Calculated properties

Within HSEsol, triclinic ordered Hf0.75Zr0.25O2 [#1] is found to have a theoretical widest gap in the density of states around EF of 5.649 eV and a theoretical gap between the highest occupied and lowest unoccupied levels of 5.649 eV. Within GFN1-xTB (tight binding), Sb replacing Ti in anatase titania [#141] (25% Sb-doped) is found to have a theoretical widest gap in the density of states around EF of 0.982 eV and a theoretical gap between the highest occupied and lowest unoccupied levels of 0.000 eV. Experiment gives undoped TiO2 (anatase, I41/amd) a band gap of 3.2 eV (bulk). Within HSE06+D3(BJ)-ATM, inverse perovskite lithium barium fluoride is found to have a theoretical widest gap in the density of states around EF of 8.750 eV and a theoretical gap between the highest occupied and lowest unoccupied levels of 8.750 eV. Measurements on it find an optical gap of 10.08 eV (single crystal, VUV absorption edge). sulvanite-type copper tantalum selenide was studied in HSEsol, where its theoretical widest gap in the density of states around EF equals 2.436 eV and its theoretical gap between the highest occupied and lowest unoccupied levels equals 2.436 eV. In experiments on it, the band gap is 2.43 eV (powder, optical absorption). Within PBEsol, rhombohedral scandium aluminate [#161] is found to have a theoretical widest gap in the density of states around EF of 4.658 eV and a theoretical gap between the highest occupied and lowest unoccupied levels of 4.658 eV. A sheet of Hf2ZrS6 was studied in LDA, where its theoretical widest gap in the density of states around EF equals 1.017 eV and its theoretical gap between the highest occupied and lowest unoccupied levels equals 1.017 eV. A neutral missing Cr atom in orthorhombic chromium sulfur bromide [#59] (36 atoms/cell) was studied in HSEsol (remark: doubtful), where its theoretical widest gap in the density of states around EF equals 0.396 eV, its theoretical gap between the highest occupied and lowest unoccupied levels equals 0.396 eV, its cell spin magnetic moment equals 30 μ_B and its largest atomic spin magnetic moment equals 3.120 μ_B. Experimentally, undoped CrSBr (FeOCl-type layered, Pmmn) has a band gap of 1.54 eV (scanning tunnelling spectroscopy). Within PBE, a neutral missing In atom (next to 1 As and 3 P) in trigonal In2AlPAs2 [#156] (24 atoms/cell) is found to have a theoretical widest gap in the density of states around EF of 0.506 eV and a theoretical gap between the highest occupied and lowest unoccupied levels of 0.000 eV. Hf2GeSiO8 [I-4] was studied in HSE06@PBE, where its theoretical widest gap in the density of states around EF equals 6.529 eV and its theoretical gap between the highest occupied and lowest unoccupied levels equals 6.529 eV. A neutral missing O atom (site 5 of 6) in trigonal ordered Mg0.5Zn0.5O [#156] (48 atoms/cell) was studied in PBE0@PBE, where its theoretical widest gap in the density of states around EF equals 3.205 eV and its theoretical gap between the highest occupied and lowest unoccupied levels equals 3.205 eV. As measured, Mg0.5Zn0.5O (alloy) has a band gap of 4.5 eV (film, metastable solid solution). Within PBEsol, Cd replacing In in orthorhombic InGaAlN3 [#44] (1 of 5 replaced) is found to have a theoretical widest gap in the density of states around EF of 1.004 eV and a theoretical gap between the highest occupied and lowest unoccupied levels of 0.000 eV. Within PW91, trigonal Zn6S5Se [#156] is found to have a theoretical widest gap in the density of states around EF of 1.915 eV and a theoretical gap between the highest occupied and lowest unoccupied levels of 1.915 eV. Within PBE, P substituting for O (site 1 of 6) in LaGd3O6 [Pm] (1 in 18) is found to have a theoretical widest gap in the density of states around EF of 1.754 eV and a theoretical gap between the highest occupied and lowest unoccupied levels of 0.303 eV. A neutral Li interstitial in CuPt-ordered In2PAs [R3m] (28-atom cell) was studied in r²SCAN+rVV10, where its theoretical widest gap in the density of states around EF equals 0.473 eV and its theoretical gap between the highest occupied and lowest unoccupied levels equals 0.000 eV. monoclinic ordered Cd0.8Hg0.2S [#8] was studied in HSE06@PBE, where its theoretical widest gap in the density of states around EF equals 1.386 eV and its theoretical gap between the highest occupied and lowest unoccupied levels equals 1.386 eV. monoclinic Fe2TeSO8F2 [#5] was studied in HSE06, where its theoretical widest gap in the density of states around EF equals 3.842 eV, its theoretical gap between the highest occupied and lowest unoccupied levels equals 3.842 eV and its largest atomic spin magnetic moment equals 4.057 μ_B.